crystal & space group & case & method & remark & calculated smallest direct gap [eV] & experimental value \\
\hline
PbSnSeTe & P63mc & - & LC-ωPBE & - & 5.011 & - \\
wurtzite SnC & - & - & hybrid DFT (HSE06) & - & 1.796 & - \\
chalcopyrite AgAlS2 & I-42d & +1.5% shear strain between [110] and [001] & GLLB-SC & - & 3.767 & unstrained AgAlS2 (I-42d): band gap 3.19 eV (single crystal, 300 K, thermoreflectance) \\
GeAs2Te4 & R-3m & - & EV93 & - & 0.289 & - \\
cubic Ba$_{2}$GaNbO$_{6}$ & Fm$\bar{3}$m & - & DD-RSH-CAM & - & 5.930 & - \\
Pb4Ga4GeS12 & P-421c & - & DFT (r2SCAN) & - & 2.798 & band gap 2.35 eV (tetragonal, approximate) \\
trigonal SrNa$_{2}$S$_{2}$ & P$\bar{3}$m1 & lattice parameters set to SrAg$_{2}$S$_{2}$ values & r²SCAN50 & - & 6.952 & - \\
monoclinic Bi$_{2}$Sb$_{2}$STe$_{5}$ & P2/m & (001) plane strained biaxially by +0.5% & rev-vdW-DF2 & doubtful: the gap is so narrow that the bands may be crossed or inverted & 0.049 & - \\
triclinic C$_{5}$H$_{4}$N$_{2}$O$_{3}$S$_{2}$ & P$\bar{1}$ & - & DFT (r2SCAN) & - & 2.561 & - \\
La3CuSnSe7 & P63 & - & TM & - & 1.516 & - \\
monoclinic SnSSe & Pm & - & hybrid DFT (HSE06) & - & 1.454 & - \\
Hf$_{4}$ZrSe$_{10}$ & - & nanosheet, under an in-plane biaxial strain of +0.75% & DFT-PBEsol & - & 1.230 & - \\
tetragonal In$_{5}$Al$_{2}$Sb$_{7}$ & I$\bar{4}$m2 & lattice parameters set to Ga$_{5}$Al$_{2}$Sb$_{7}$ values & hybrid DFT (HSE06) & - & 1.131 & - \\
orthorhombic Cu$_{2}$InBSe$_{4}$ & Ama2 & - & hybrid DFT (HSE06) & - & 0.367 & - \\
monoclinic YInTa$_{2}$O$_{8}$ & P2 & lattice parameters set to LaYTa$_{2}$O$_{8}$ values & DFT-PBEsol & - & 3.095 & - \\
monoclinic ZrSn$_{3}$SSe$_{7}$ & Cm & - & hybrid DFT (HSE06) & - & 0.877 & - \\